First-principles data

We ran r2SCAN on Cd₆S₅Se (No. 157) and found that its hole effective mass (harmonic mean over directions) is 0.396 m_e.
When silver sodium tantalum oxide (Ag₂NaTa₃O₉) (No. 164) is calculated with r2SCAN+D3(BJ)-ATM (remark: without LO-TO splitting), the highest-frequency Γ mode without LO–TO splitting is 955 cm-1.
We ran rev-vdW-DF2 on GaBNAs (No. 187) (-2% isotropic strain within the (0001) plane) and found that its volume is 16 A^3/atom.
We ran HISS on tin tungsten molybdenum telluride (SnWMoTe₆) (No. 8) and found that its calculated band gap is 0.0 eV.
We ran PET-OMAD-S (machine-learned potential) on ordered Sr₂Ge₀.₅Sn₀.₅ (No. 166) and found that its bulk modulus B0 is 26 GPa.
When yttrium rhodium antimonide (Y₂Rh₂Sb) (No. 71) is calculated with PET-OMat-S (machine-learned potential), the bulk modulus B0 is 104 GPa.
When V3GaO6 (R3) is calculated with HSE06, the largest on-site spin moment is 1.670 μB.
We ran TPSS on ordered Ta₀.₅Nb₁.₅Se (No. 99) (+1.5% isotropic strain within the (001) plane) and found that its density of electronic states g(E) within roughly 0.2 eV on either side of the Fermi level is 0.581 states/eV per atom.
We ran vdW-DF2 on InNi2Ga (P4/mmm) and found that its Debye temperature derived from elastic moduli is 224.4 K.
We ran LDA on Pb2TeBr2 (R-3m) and found that its ΔEf is -0.8 eV/atom.
When MnNi7 (Fm-3m) (-2.25% biaxial strain in the (001) plane, other dimensions held) is calculated with PBEsol+DMFT, the largest long-lived d-shell local moment in the paramagnetic state is 3.456 μB and the largest instantaneous d-shell magnetic moment is 3.630 μB.
Measurements on unstrained TaPd2 (Immm) find a volume of 15.36 Å³/atom (diffraction). When intermetallic TaPd₂ (No. 71) (+2.4% isotropic strain within the (001) plane) is calculated with HSE06, the volume is 16 A^3/atom.
When gallium aluminum oxide (Ga₂Al₃O₈) (No. 12) (+1% isotropic strain within the (010) plane) is calculated with PBEsol, the density of electronic states g(E) within roughly 0.4 eV on either side of the Fermi level is 0.399 states/eV per atom, the strain energy is 2.164 meV/atom and the mean in-plane stress σ∥ (positive = tensile) is 3.367 GPa.
We ran HSE12s on titanium oxide (Ti₂O) (No. 58) and found that its calculated band gap is 0.0 eV.
We ran r2SCAN on ScInN2 (P3m1) (at 12 GPa) and found that its cell length a is 3.665 angstrom, its lattice parameter c is 4.559 angstrom, its ρ_calc is 5.879 g/cm^3, its mean nearest-neighbour distance is 2.116 angstrom, its minimum first-shell distance around In is 2.116 angstrom and its longest In–neighbour distance in the first coordination sphere is 2.279 angstrom.
We ran PBEsol on GdOF (No. 129) and found that its calculated band gap is 2.2 eV.
We ran r2SCAN+SOC on intermetallic LaAu₂AgAl₂ (No. 164) (in the unit cell of SrAu₂AgAl₂) and found that its density of electronic states g(E) within roughly 0.2 eV on either side of the Fermi level is 0.460 states/eV per atom.
When intermetallic FeCu₂In₄ (No. 139) is calculated with PBEsol+DMFT (remark: not the ground state), the calculated band gap is 0.0 eV.
When intermetallic TaNbNi (No. 129) is calculated with PBEsol, the density of electronic states g(E) within roughly 0.4 eV on either side of the Fermi level is 0.844 states/eV per atom.
When chalcopyrite BeSiN₂ (No. 122) (P = 7.5 GPa) is calculated with DSH, the calculated minimum direct energy gap is 5.734 eV.
When cesium cadmium bismuth chloride (CsCdBiCl₆) (No. 149) is calculated with PBEsol (remark: without LO-TO splitting), the highest-frequency Γ mode without LO–TO splitting is 246 cm-1.
When intermetallic Pt₅In (No. 189) is calculated with revTPSS, the ΔEf is -0.2 eV/atom.
When intermetallic NbPtNi₄ (No. 216) is calculated with r2SCAN, the density of electronic states g(E) within roughly 0.2 eV on either side of the Fermi level is 0.722 states/eV per atom.
We ran PET-OMAD-S (machine-learned potential) on MgNb2Ni3 (P4/mmm) (+1.6% biaxial strain in the (001) plane) and found that its volume is 14 A^3/atom.